{"formula": "hexagonal barium titanium trisulfide", "sg": "P6_3/mmc, No. 194", "case": "external pressure of 3 GPa", "xc": "SevenNet-0 (machine-learned potential)", "cell volume per atom [Å^3/atom]": 22.1, "experiment": "BaTiS3 (P63/mmc) at ambient pressure: volume 22.92 Å³/atom (diffraction)"}
{"formula": "Y2MnCoPb2", "sg": "P-4m2", "xc": "PET-OMat-S (machine-learned potential)", "cell volume per atom [Å^3/atom]": 23.3}
{"formula": "Pb2SSe", "sg": "P4/mmm", "case": "-2.4% biaxial strain in the (001) plane", "xc": "PBEsol", "cell volume per atom [Å^3/atom]": 25.8}
{"formula": "gamma-pentaniobium trisilicide", "xc": "PBEsol", "cell volume per atom [Å^3/atom]": 15.9, "experiment": "Nb5Si3 (I4/mcm): volume 15.91 Å³/atom (diffraction)"}
{"formula": "Au4MnO4", "sg": "I-42m, No. 121", "case": "uniaxial strain ∥ [001]: +0.75%", "xc": "PBE", "cell volume per atom [Å^3/atom]": 16.4}
{"formula": "Ag3InO2", "sg": "Cmme, No. 67", "xc": "MACE-MPA-0 (machine-learned potential)", "cell volume per atom [Å^3/atom]": 19.4}
{"formula": "baddeleyite-type NOTa", "xc": "PBEsol", "cell volume per atom [Å^3/atom]": 10.6, "experiment": "volume 10.76 Å³/atom (diffraction)"}
{"formula": "CsCl-type potassium bromide", "xc": "PBEsol", "remark": "doubtful", "cell volume per atom [Å^3/atom]": 30.4, "experiment": "KBr (Fm-3m): volume 35.69 Å³/atom (diffraction)"}
{"formula": "Ti2NbVO8", "sg": "Pmmm", "case": "+1% biaxial strain in the (100) plane", "xc": "SevenNet-0 (machine-learned potential)", "cell volume per atom [Å^3/atom]": 11.3}
{"formula": "Na2OSe", "sg": "P31m, No. 157", "xc": "SevenNet-0 (machine-learned potential)", "cell volume per atom [Å^3/atom]": 20.3}
{"formula": "Ba2O9SrTi3", "sg": "Cmmm, No. 65", "case": "uniaxial strain ∥ [100]: -2.4%", "xc": "PBE", "cell volume per atom [Å^3/atom]": 12.5}
{"formula": "TaVS5", "sg": "I4mm", "xc": "MACE-MPA-0 (machine-learned potential)", "cell volume per atom [Å^3/atom]": 32.5}
{"formula": "CdZn3Te4", "sg": "P-4m2", "xc": "r2SCAN+D3(BJ)-ATM", "cell volume per atom [Å^3/atom]": 29.7}
{"formula": "BInSb2", "sg": "P3m1, No. 156", "xc": "revPBE", "cell volume per atom [Å^3/atom]": 27.7}
{"formula": "SSe6Zn7", "sg": "Imm2, No. 44", "case": "uniaxial strain ∥ [100]: -1.2%", "xc": "Stillinger-Weber (force field)", "cell volume per atom [Å^3/atom]": 22.3}
{"formula": "AlBN4Sc2", "sg": "Pm, No. 6", "xc": "r2SCAN", "cell volume per atom [Å^3/atom]": 10.0}